SrHgO2 (R-3m) by r2SCAN+rVV10 -> volume 19.9 Å³ per atom [measured: SrHgO2 (P3221): volume = 20.14 Å³/atom (diffraction)]
BaCaCl4 (P212121) by r2SCAN+rVV10 -> density 3.12 g/cm³, cohesive energy 4.49 eV/atom
CoFe₂P (I4̄, no. 82) by r2SCAN meta-GGA -> energy of formation -0.28 eV per atom
Tl₂TeO₆ (P3̄1m, no. 162) by r2SCAN meta-GGA -> energy of formation -0.79 eV per atom